LDA predicts that PbSnI6 (space group R3) has a V/N of 38.5 Å³/atom. LDA gives tetragonal TaGa3 (space group #139) a V/N of 15.1 Å³/atom. When it is measured, the volume is 16.05 Å³/atom (diffraction). PET-OMat-S (machine-learned potential) predicts that orthorhombic CoNiSi2 (space group #26) has a V/N of 11.9 Å³/atom. MACE-MPA-0 (machine-learned potential) predicts that Ni8SnGeSi6 (space group Amm2) (remark: doubtful: it relaxed to a cell whose proportions differ from the given one's by over 8%) has a V/N of 12.4 Å³/atom. GGA-PBE predicts that monoclinic In5GaSbPAs4 (space group #6) has a V/N of 29.2 Å³/atom. PET-OMAD-S (machine-learned potential) gives hexagonal BaReH9 (space group #194) a V/N of 9.9 Å³/atom. GGA-PBEsol gives tetragonal Cs2TeBr5Cl (space group #107) a V/N of 35.1 Å³/atom. PET-OMAD-S (machine-learned potential) predicts that monoclinic Sn2MoWO10 (space group #6) has a V/N of 15.9 Å³/atom. Stillinger-Weber (force field) predicts that trigonal Cd3Hg3S3TeSe2 (space group #157) has a V/N of 27.3 Å³/atom. GGA-PBEsol predicts that monoclinic ordered Sn0.5Ge2.5N4 (space group #6) has a V/N of 13.0 Å³/atom. GGA-PBE predicts that monoclinic IrWO5 (space group #6) has a V/N of 13.4 Å³/atom. PET-MAD-S 1.6 (machine-learned potential) gives monoclinic ordered Ga0.75Al0.25As (space group #8) a V/N of 22.8 Å³/atom. GGA-PBE predicts that orthorhombic MgSiN2 (space group Pna21) has a V/N of 10.9 Å³/atom. rev-vdW-DF2 predicts that orthorhombic SnGeSSe (space group #26) has a V/N of 24.3 Å³/atom. SevenNet-0+D3(BJ) (machine-learned potential) predicts that monoclinic Na2CeYSe4 (space group #12) has a V/N of 25.6 Å³/atom. MACE-MPA-0 (machine-learned potential) gives ThCl4 (space group I41/amd) a V/N of 28.2 Å³/atom. As measured, it has a volume of 26.88 Å³/atom (diffraction). PBE+D3 predicts that tetragonal ZnP2 (space group #98) has a V/N of 18.6 Å³/atom. Measurements on ZnP2 (P41212) find a volume of 19.99 Å³/atom (diffraction). GGA-PBE predicts that monoclinic Si8GeC7 (space group #6) has a V/N of 12.1 Å³/atom. LDA predicts that monoclinic SnPbGe2Se4 (space group #6) has a V/N of 23.7 Å³/atom. MACE-MPA-0 (machine-learned potential) gives theta-Al2Cu (space group #140) a V/N of 14.9 Å³/atom. Experiment gives it a volume of 14.96 Å³/atom (diffraction). GGA-PBE gives rhombohedral Cu3TaSeS3 (space group #160) a V/N of 22.0 Å³/atom. GGA-PBEsol gives cubic CoCuRh4O8 (space group #216) a V/N of 10.8 Å³/atom. GGA-PBEsol gives rock-salt ScC a V/N of 12.4 Å³/atom. PET-MAD-S 1.6 (machine-learned potential) gives monoclinic InGaAlBSb4 (space group #8) a V/N of 27.5 Å³/atom. MACE-MPA-0 (machine-learned potential) gives tetragonal ordered In0.5Ga0.5N (space group #123) a V/N of 11.5 Å³/atom. MACE-MPA-0 (machine-learned potential) gives triclinic Zr2SnSiO8 (space group #2) a V/N of 11.7 Å³/atom. GGA-PBE predicts that tetragonal Ag2CaNI (space group #123) has a V/N of 20.8 Å³/atom. GGA-PBEsol gives monoclinic AlAs (space group #12) a V/N of 23.8 Å³/atom. As measured, AlAs (F-43m) has a volume of 22.67 Å³/atom (diffraction). Stillinger-Weber (force field) gives Hg2ZnTe3 (space group Imm2) a V/N of 31.8 Å³/atom. GGA-PBE gives Zn2SO (space group P-4m2) a V/N of 15.9 Å³/atom. PET-OMat-S (machine-learned potential) gives SiGe (space group R-3m) a V/N of 22.0 Å³/atom. SevenNet-0 (machine-learned potential) gives chalcopyrite MgGeAs2 a V/N of 25.5 Å³/atom.